{"compound": "AlB2-type niobium diboride", "method": "isotropic Eliashberg theory in r²SCAN", "superconducting temperature by isotropic Eliashberg theory [K]": 12.4, "measured": "superconducting temperature 5.2 K (AlB2 type)"}
{"compound": "cubic SrLa2O4(111) surface", "space_group": "Fd-3m, cubic", "method": "r2SCAN meta-GGA", "surface energy [J/m2]": 1.04}
{"compound": "Ni3As2", "space_group": "Ibam", "method": "r2SCAN meta-GGA", "phonon-limited resistivity at 300 K along the best direction in r2SCAN, with any correction for spin-orbit coupling [μΩ cm]": 18.91}
{"compound": "tetragonal KNaNbOF5", "space_group": "P4/nmm, tetragonal", "method": "r2SCAN meta-GGA", "net moment [μB/atom]": 0.00}
{"compound": "columbite calcium metaniobate", "method": "r2SCAN meta-GGA", "shear modulus [GPa]": 55, "Young's modulus [GPa]": 141}
{"compound": "tetragonal silver indium sulfide", "method": "HSE06 hybrid DFT", "calculated band gap [eV]": 1.47, "measured": "band gap 1.87 eV (tetragonal chalcopyrite)"}
{"compound": "B1 calcium polonide", "method": "perturbation theory (r²SCAN)", "electronic permittivity, as AMSET was given it": 6.8}
{"compound": "monoclinic CaMnO2Cl", "space_group": "C2/m, monoclinic", "method": "r²SCAN with the gap of HSE06, with independent particles", "film's extinction coefficient k at 193 nm": 0.49, "film's refractive index n at 193 nm": 2.05}
{"compound": "orthorhombic SrCaCuO3", "space_group": "Imm2, orthorhombic", "method": "r²SCAN+U", "bulk modulus [GPa]": 115}
{"compound": "tetragonal CdZnTe2", "space_group": "I-42d, tetragonal", "method": "r2SCAN meta-GGA", "lattice thermal conductivity along a at 300 K by the Boltzmann equation in r2SCAN [W/(m K)]": 5.62, "lattice thermal conductivity along b at 300 K by the Boltzmann equation in r2SCAN [W/(m K)]": 5.62, "lattice thermal conductivity along c at 300 K by the Boltzmann equation in r2SCAN [W/(m K)]": 5.20, "free path beyond which half of the heat is carried at 300 K by the Boltzmann equation in r2SCAN [nm]": 157.8, "mean lattice thermal conductivity with one isotope of each element at 300 K by the Boltzmann equation in r2SCAN [W/(m K)]": 5.56, "share of the heat-carrying phonons' scattering that is by four-phonon collisions at 300 K by the Boltzmann equation in r2SCAN [%]": 19.0, "measured": "Cd0.5Zn0.5Te (alloy, F-43m): thermal conductivity 2.473 W/(m K) (295 K, photopyroelectric diffusivity and effusivity)"}
{"compound": "tetragonal BaPdGa6(201) surface", "space_group": "P4/mmm, tetragonal", "method": "r2SCAN meta-GGA", "work function [eV]": 3.39}
{"compound": "orthorhombic Ta6Mo5Co", "space_group": "Immm, orthorhombic", "method": "r2SCAN meta-GGA", "bulk modulus [GPa]": 232}
{"compound": "Os2NbGa", "space_group": "Fm-3m", "method": "r2SCAN meta-GGA", "volume [Å³/atom]": 14.9}
{"compound": "orthorhombic V3GeC", "space_group": "Cmcm, orthorhombic", "method": "phonons alone in r²SCAN, at 300 K", "mean free path of electrons at 300 K in r2SCAN, with any correction for spin-orbit coupling [nm]": 3.1, "phonon-limited resistivity at 300 K [μΩ cm]": 51.55}
{"compound": "rhombohedral HgZnTeS(11-23) surface", "space_group": "R3m, rhombohedral", "method": "r2SCAN meta-GGA", "remark": "perhaps lowered by a distortion", "surface energy [J/m2]": 0.06}
{"compound": "tetragonal Pr5Pd2Bi", "space_group": "I4/mcm, tetragonal", "method": "r²SCAN+rVV10, from the optical spectrum", "plasma energy of the free electrons [eV]": 2.01}
{"compound": "tetragonal Ti3Te2", "space_group": "I4/mmm, tetragonal", "method": "r²SCAN+rVV10", "volume [Å³/atom]": 22.1}
{"compound": "orthorhombic Y2FeSbO7", "space_group": "Imma, orthorhombic", "method": "r2SCAN meta-GGA", "bulk modulus [GPa]": 187}
{"compound": "orthorhombic Tm3Os", "space_group": "Pnma, orthorhombic", "method": "phonons alone in PBEsol, at 300 K", "mean free path of electrons at 300 K [nm]": 3.4}
{"compound": "Cd4TeSeS2", "space_group": "I-42m", "method": "r2SCAN meta-GGA", "electronic permittivity by r2SCAN": 6.34}
{"compound": "triclinic Cu3MgV4O14", "space_group": "P1, triclinic", "method": "HSE06, on the structure from r²SCAN+U", "electronic permittivity": 3.85}
{"compound": "monoclinic Bi3SbS6", "space_group": "P21/m, monoclinic", "method": "r²SCAN+rVV10", "density [g/cm³]": 6.02, "energy above competing phases [meV/atom]": 32, "cohesive energy [eV/atom]": 3.28}
{"compound": "orthorhombic Gd3ScO6(110) surface", "space_group": "Cmc21, orthorhombic", "method": "r²SCAN+rVV10", "ionization energy [eV]": 5.34}
{"compound": "hexagonal CuZn5", "space_group": "P-62m, hexagonal", "method": "r²SCAN+rVV10", "net moment [μB/atom]": 0.00}
{"compound": "orthorhombic W5Al", "space_group": "Cmmm, orthorhombic", "method": "Eliashberg theory (on r²SCAN's linear response, with PBEsol's spin-orbit correction)", "Sommerfeld coefficient γ in r2SCAN, with any correction for spin-orbit coupling [mJ/(mol K²)]": 7.69, "superconducting temperature by anisotropic Eliashberg theory in r2SCAN, with any correction for spin-orbit coupling [K]": 0.0, "electron-phonon coupling λ in r2SCAN, with any correction for spin-orbit coupling": 0.29, "superconducting temperature by isotropic Eliashberg theory in r2SCAN, with any correction for spin-orbit coupling [K]": 0.0, "product of λ and the phonons' mean square energy [meV²]": 126, "logarithmic mean energy of the phonons that couple in r2SCAN, with any correction for spin-orbit coupling [meV]": 18.9}
{"compound": "BaCuSeF", "space_group": "P4/nmm", "method": "HSE06 hybrid DFT", "energy of formation [eV/atom]": -2.23}
{"compound": "orthorhombic Dy3Ga4", "space_group": "Immm, orthorhombic", "method": "Meep, on r²SCAN", "contrast of the mask's dense lines [%]": 92.2, "mask's difference in best focus between two pitches [nm]": 9.9}
{"compound": "hexagonal Fe3InSi2(30-31) surface", "space_group": "P6/mmm, hexagonal", "method": "r2SCAN meta-GGA", "surface energy [J/m2]": 1.65}
{"compound": "Cu2AlS3", "space_group": "Cc", "system": "(100) surface", "method": "r2SCAN meta-GGA", "surface energy [J/m2]": 0.65}
{"compound": "orthorhombic YInS3", "space_group": "Pnma, orthorhombic", "system": "temperature: 300", "method": "Boltzmann equation in r²SCAN", "mean lattice thermal conductivity at 300 K by the Boltzmann equation in r2SCAN [W/(m K)]": 1.63, "lattice thermal conductivity in r2SCAN at 300 K in the worst direction [W/(m K)]": 1.09, "ratio of the lattice thermal conductivity in r2SCAN at 300 K in the best direction to that in the worst": 2.45, "mean width of the phonons, as a share of their frequency, in r2SCAN at 300 K [%]": 3.8, "share of the lattice thermal conductivity that is tunnelling between modes at 300 K by the Boltzmann equation in r2SCAN [%]": 20.32}
{"compound": "orthorhombic NaBa2O(001) surface", "space_group": "Cmme, orthorhombic", "method": "r2SCAN meta-GGA", "surface energy [J/m2]": 0.23}
{"compound": "GeSe2", "space_group": "Fdd2", "method": "r2SCAN meta-GGA", "volume [Å³/atom]": 30.6}